First-principles data

orthorhombic intermetallic RhCo (Imma) was studied in DFT (PBE) (remark: doubtful: a missing or small moment may come from starting with too little spin, or none), where its near-Fermi-level density of states (DOS, window half-width ≈ 0.4 eV) equals 1.745 states/eV per atom.
Within vdW-DF-cx, monoclinic ordered Mg2Cd0.5Hg0.5As2 (Pm) is found to have a mean atomic volume of 22.0 A^3/atom.
Within rev-vdW-DF2, monoclinic Ge2Sb2SeTe4 (Cm) is found to have a calculated band gap Eg of 0.00 eV. Experimentally, Ge2Sb2SeTe4 (alloy, R-3m) has a band gap of 0.59 eV (film, FTIR reflectance and ellipsometry).
Within PBE+D3(BJ), hexagonal ordered W0.5Mo0.5S2 (P-6m2) (-2% isotropic strain within the (0001) plane) is found to have a calculated band gap Eg of 0.84 eV. Measurements on unstrained W0.5Mo0.5S2 (alloy, P63/mmc) find a band gap of 1.4 eV (photoluminescence at ambient conditions).